Calculated properties

formula & space group & case & theory & remark & calculated E_g^dir [eV] & experimental value \\
\hline
Ge2SiN4 & Pm & - & HSE & - & 4.760 & - \\
hafnium diselenide (HfSe2) & Pa-3 & - & HSE & doubtful: the step to a band edge, which was taken from another method's bands, may not hold here & 0.801 & HfSe2 (1T, P-3m1): smallest direct gap 2.02 eV (reflectivity) \\
InAlHgTe2Se2 & C2 & - & GGA-PBEsol & - & 0.721 & - \\
wurtzite CdS & P63mc & +3% uniaxial strain along [11-20] & PBE0@PBE & - & 2.780 & unstrained CdS (P63mc): band gap 2.42 eV \\